{"formula": "Na₃LuCl₆ (sodium lutetium chloride)", "sg": "R3̄, no. 148", "xc": "PBEsol", "cell volume per atom [Å³/atom]": 26}
{"formula": "C10H4Br4N2", "sg": "Cc", "xc": "r2SCAN+D3(BJ)-ATM", "cell volume per atom [Å³/atom]": 15, "measured": "volume = 15.21 Å³/atom (110 K, diffraction)"}
{"formula": "MgY₂S₃ (magnesium yttrium sulfide)", "sg": "P3̄m1, no. 164", "xc": "r2SCAN", "cell volume per atom [Å³/atom]": 20}
{"formula": "hexagonal NiSe", "sg": "P63/mmc", "xc": "SOGGA", "cell volume per atom [Å³/atom]": 15, "measured": "volume = 15.51 Å³/atom (diffraction)"}
{"formula": "KCsTeSe", "sg": "P3m1, no. 156", "case": "+1.2% uniaxial strain along [11-20]", "xc": "PET-MAD-S 1.6+D3(BJ) (machine-learned potential)", "cell volume per atom [Å³/atom]": 44}
{"formula": "InRb₂Br₄Cl", "sg": "I4mm, no. 107", "xc": "PBEsol", "cell volume per atom [Å³/atom]": 36}
{"formula": "TaCo intermetallic", "sg": "P4/nmm, no. 129", "xc": "PBEsol", "cell volume per atom [Å³/atom]": 14}
{"formula": "Ba2MgBi2", "sg": "Cmc21", "case": "-0.8% uniaxial strain along [010]", "xc": "PBEsol", "cell volume per atom [Å³/atom]": 39}
{"formula": "RbInBiH (rubidium indium bismuth hydride)", "sg": "P3m1, no. 156", "xc": "MS2", "cell volume per atom [Å³/atom]": 31}
{"formula": "Hf₆IrGa₂ intermetallic", "sg": "P6̄2m, no. 189", "case": "at 8 GPa", "xc": "PBEsol", "cell volume per atom [Å³/atom]": 18}
{"formula": "CoPd₄Zn intermetallic", "sg": "P4/mmm, no. 123", "case": "at 12 GPa", "xc": "PBEsol", "cell volume per atom [Å³/atom]": 13}
{"formula": "SiC", "sg": "P4̄m2, no. 115", "xc": "r2SCAN", "cell volume per atom [Å³/atom]": 11, "measured": "SiC (R3m): volume = 10.33 Å³/atom (diffraction)"}
{"formula": "PdNb₂Te₆ (palladium niobium telluride)", "sg": "C2/m, no. 12", "case": "-1.5% uniaxial strain along [010]", "xc": "rVV10", "cell volume per atom [Å³/atom]": 28}
{"formula": "Al₃ScBN₅", "sg": "Cm, no. 8", "xc": "r2SCAN", "cell volume per atom [Å³/atom]": 10}
{"formula": "ZnCdAl₄O₈ (zinc cadmium aluminum oxide)", "sg": "F4̄3m, no. 216", "case": "at 8 GPa", "xc": "MACE-MPA-0 (machine-learned potential)", "cell volume per atom [Å³/atom]": 10}
{"formula": "AgIn3Sb3", "sg": "I4mm", "case": "at 6 GPa", "xc": "r2SCAN", "cell volume per atom [Å³/atom]": 23}
{"formula": "CoNi₅ intermetallic", "sg": "P6̄2m, no. 189", "case": "+2% biaxial strain in the (0001) plane", "xc": "PBEsol", "cell volume per atom [Å³/atom]": 11}
{"formula": "Fe₃Pt₂PdNi₂ intermetallic", "sg": "Pmmm, no. 47", "xc": "PBEsol", "cell volume per atom [Å³/atom]": 13}
{"formula": "Mn₅SeTe₄", "sg": "I4̄m2, no. 119", "xc": "HSE06", "remark": "not the ground state", "cell volume per atom [Å³/atom]": 32}
{"formula": "HfSn₂ intermetallic", "sg": "Cmcm, no. 63", "xc": "PBEsol", "cell volume per atom [Å³/atom]": 22}
{"formula": "LaBaSe₂F", "sg": "P4/nmm, no. 129", "xc": "HSE06", "cell volume per atom [Å³/atom]": 29}
{"formula": "alpha-Hf", "xc": "r2SCAN", "cell volume per atom [Å³/atom]": 22, "measured": "volume = 22.35 Å³/atom (diffraction)"}
{"formula": "CuZrP₂ (copper zirconium phosphide)", "sg": "P4/nmm, no. 129", "case": "at 1.5 GPa", "xc": "PBEsol", "cell volume per atom [Å³/atom]": 15}
{"formula": "MgPtSi (magnesium platinum silicide)", "sg": "Pnma, no. 62", "xc": "r2SCAN", "cell volume per atom [Å³/atom]": 16}